Q: What does mBJ give for MoAsF6 (space group R-3)?
A: The average electron effective mass is 0.93 m_0.

Task: estimate the PET-OMAD-S (machine-learned potential) result for Bi12HfO20 (space group I23) (+3.6% biaxial strain in the (001) plane, other dimensions held).
Answer: strain energy 16.67 meV per atom and mean in-plane stress σ∥ (positive = tensile) 4.178 GPa

Task: estimate the SevenNet-l3i5 (machine-learned potential) result for SnS2 (space group Fd-3m).
Answer: volume 24.4 Å³ per atom

Task: estimate the HSEsol result for B6PBi3Sb2 (space group P3m1) (+0.8% uniaxial strain along [1-100]).
Answer: calculated smallest valence-to-conduction band gap at the same k-point 0.382 eV

Q: What does GGA-PBEsol give for Ti2CrIr2CuGa2 (space group P-4m2)?
A: The magnetization M is 0.15 μ_B/atom.

Task: estimate the GGA-PBEsol result for rock-salt InN (space group Fm-3m) (-2.4% biaxial strain in the (001) plane) (remark: without LO-TO splitting).
Answer: highest Γ-point phonon frequency 361 cm-1
When InN (F-43m) is measured, the highest zone-centre phonon is 457 cm⁻¹ (film, Raman scattering).

Task: estimate the HSE result for HgZnSeTe (space group C2) (P1 order with 50% unlike pairs).
Answer: heat of formation -0.49 eV/atom

Q: What does r2SCAN+rVV10 give for Sn2In2Te5 (space group P3m1) (P3m1 order with 36% unlike pairs)?
A: The heat of formation is -0.33 eV/atom.